Compound	Space group	System	Theory	Remark	Result	observed
TiVO4	Pmn2_1	(100) face, 7.3 Å film	PBE	-	mean distance to the nearest neighbour 1.781 Å; distance between the film's outermost nuclei 5.918 Å; shortest distance between two atoms 1.670 Å	-
ordered Ga0.6Al0.4P0.8As0.2	Cm	(010) face, 7.8 Å film	r2SCAN	-	electron affinity 4.20 eV	-
Ag2O3	Fdd2	(010) surface, 6.5 Å film	PBE	-	surface energy 0.95 J/m²	-
ordered Si0.5Ge0.5	Ama2	(010) face, 11.1 Å film, hydrogen-capped	r2SCAN	-	computed band gap 1.34 eV	Si0.5Ge0.5 (alloy, amorphous): optical gap = 1.45 eV (film, hydrogenated a-Si,Ge:H, about 50 at.% Ge, glow discharge, Tauc plot)
CdHgZnS3	P3m1	-	PBEsol	-	elastic Debye temperature 220.2 K	-
4H-ZnS	P63mc	(10-10) surface, 10.0 Å film	HSEsol	-	electron affinity 3.60 eV	ZnS (phase not stated): electron affinity = 3.9 eV (300 K)
ordered WS1.5Se0.5	Pmc2_1	two-dimensional (2D) nanosheet, 1 layer	HSEsol	-	computed smallest direct gap 2.378 eV	-
gamma-Y2Si2O7	P2_1/c	(010) face, 5.4 Å film	HSE06@PBE	-	ionization potential 7.42 eV	-
WAsBr	P6_3mc	-	rev-vdW-DF2	-	volume 20.8 Å³ per atom	-
ordered MgS0.5Se0.5	R3m	(11-20) face, 14.2 Å film	LDA	-	mean distance to the nearest neighbour 2.426 Å; distance between the film's outermost nuclei 12.73 Å; shortest distance between two atoms 2.341 Å	-
2H-TaS2	-	two-dimensional (2D) nanosheet, 5 layers	PBE+D3(BJ)	-	work function 5.95 eV	TaS2 (P63/mmc): work function = 5.6 eV
TiMoN2	P6_3/mmc	substitutional tungsten on the molybdenum site, 1 in 8	r2SCAN+SOC	doubtful: it includes the strain energy of another functional's geometry	substitution energy 0.33 eV	-
AlGaO3	R3c	(11-20) surface, 7.3 Å film	LDA	-	electron affinity 4.98 eV	-
InAl2SbAs2	Imm2	(100) face, 10.5 Å film	r2SCAN	-	computed smallest direct gap 1.217 eV	-
MgAl2	P-3m1	-	EAM (force field)	-	volume 18.5 Å³ per atom	-
ordered ZrGe0.5Si0.5O4	I-4	substitutional yttrium on the zirconium site (site 1 of 2), 1 in 4	MACE-MPA-0 (machine-learned potential)	-	substitution energy 1.53 eV	-
Ti2Mo2CN	I-4m2	-	WC	-	density of states within about 0.4 eV of the Fermi level 0.698 states/eV per atom	-
CaCO	I4mm	(100) face, 3.6 Å film	PBE+D3	-	density of states within about 0.2 eV of the Fermi level 0.316 states/eV per atom	-
WSSe	R3m	two-dimensional (2D) nanosheet, 1 layer	SevenNet-l3i5+D3(BJ) (machine-learned potential)	-	cleavage energy 0.58 J/m²	-
SnSiO4	Cmmm	(010) surface, 9.6 Å film	PBE0@PBE	-	ionization potential 8.64 eV	-
In3GaBr3	Pm-3m	-	r2SCAN	doubtful	density of states within about 0.4 eV of the Fermi level 0.254 states/eV per atom	-
PdAu	-	(110) film, about 10 Å thick ({100} on the underlying cubic axes), with Cu for the outermost Au	PBE	-	density of states within about 0.2 eV of the Fermi level 0.794 states/eV per atom	-
Mg2ZnIn	Imm2	-	SCAN	doubtful: it includes the strain energy of another functional's geometry	energy of mixing from MgIn and MgZn in the P-6m2 structure 8.246 meV/atom	-
wurtzite InAs	P63mc	(11-20) surface, 8.7 Å film	LDA	-	ionization potential 5.27 eV	InAs (F-43m): ionisation energy = 5.42 eV
ordered InAs0.8Sb0.2	I-4m2	(100) face, 4.4 Å film	PBEsol	-	ionization potential 4.84 eV	-
AgPtGa8	C222	-	PET-OMat-S (machine-learned potential)	-	highest zone-centre vibration of the computed cell 188.2 cm⁻¹	-
L12 Ni3Fe	Pm-3m	(111) face, 6.0 Å film	MEAM (force field)	-	surface energy 1.92 J/m²	-
beta-Ge3N4	-	-	PBE0@PBE	-	computed smallest direct gap 4.051 eV	-
Co3S4	I4_1/amd	neutral cobalt antisite on the sulfur site, 28-atom cell	PBEsol	-	mean outward shift of the defect site's first shell of neighbours 0.071 Å; largest shift of a host atom 0.083 Å	-
t-ZrO2	-	(100) face, 9.1 Å film	HSE06	-	computed smallest direct gap 4.515 eV	ZrO2 (tetragonal, P42/nmc): smallest direct gap = 5.87 eV (film, nanostructure, 5 nm layers in Al2O3 nanolaminate, Al2O3 absorption subtracted, optical transmission and reflection)
Lu3AlO6	R-3	-	PBEsol	-	bulk modulus 172 GPa	-
Ti3CoPd2Ge3	Amm2	-	PET-OMat-S (machine-learned potential)	-	bulk modulus 150 GPa	-